Simulation summary

formula, symmetry, case, method, remark, result, observed
tetrachlorogermane, #15, at p = 3 GPa, PET-MAD-S 1.6+D3(BJ) (machine-learned potential), -, volume 23.5 Å³/atom, "GeCl4 (P21/c) at ambient pressure: volume = 29.76 Å³/atom (193 K, diffraction)"
Re2FeSn3, #65, constrained to the Mn2FeSn3 lattice, r²SCAN, doubtful; without LO-TO splitting, top optical phonon 245 cm-1, -
GaB3As3P, #156, -, r²SCAN, -, lowest optical phonon at the zone centre (negative if imaginary) 72.57 cm⁻¹, -
BaAg2F8, #97, -, MS0, -, volume 17.9 Å³/atom, -
MoRh2Al3, #123, -, PBEsol, -, bulk modulus 200 GPa, -
Ba3Au2Hg2As4, #164, -, r²SCAN, without LO-TO splitting, top optical phonon 146 cm-1, -
Mn2Bi, #129, -, SevenNet-l3i5 (machine-learned potential), not the ground state, shear modulus (Hill average) 36.47 GPa; Young's modulus (Hill average) 82.29 GPa; elastic constant C11 93.17 GPa; elastic constant C12 25.78 GPa; elastic constant C13 11.07 GPa; elastic constant C33 61.03 GPa, -
Mo2PtRh, #123, -, PET-MAD-S 1.6 (machine-learned potential), without LO-TO splitting, top optical phonon 211 cm-1, -
ordered PbS0.25Se0.25Te0.5, #160, at p = 3 GPa, r²SCAN, -, volume 29.6 Å³/atom, -
LiScTe2, R-3m, -, HSE06, -, mean electron mass 0.47 m_e, -
WTaNb2C2, #156, -, r²SCAN, -, phonon-limited resistivity at 300 K 20.0 μΩ cm, -
MgZn2O3, #164, -, optB86b-vdW, -, calculated smallest direct gap 1.897 eV, "MgZn2O3 (alloy, P63mc): band gap = 3.99 eV (film, optical transmission)"
BaRh3Sn2, #191, -, PBEsol, -, "resistivity times mean free path, ρλ (along c) 9.664 10⁻¹⁶ Ω m²; Poisson's ratio (Hill average) 0.270; longitudinal speed of sound in a polycrystal 4.705 km/s; transverse speed of sound in a polycrystal 2.640 km/s; elastic Debye temperature 319.5 K", -
zirconium(II) oxide, #225, constrained to the ZrC lattice, r²SCAN, -, mean distance to the nearest neighbour 2.356 Å; mean distance from the O site to its 6 nearest neighbours 2.356 Å, -
WCuNi2, #119, -, LDA, -, energy of formation 0.10 eV/atom, -
YHfCu4Al2, #187, -, r²SCAN, -, density 7.443 g/cm³; mean distance to the nearest neighbour 2.584 Å; lattice constant a 4.247 Å; lattice constant c 8.220 Å; mean distance from the Y site to its 8 nearest neighbours 2.853 Å, -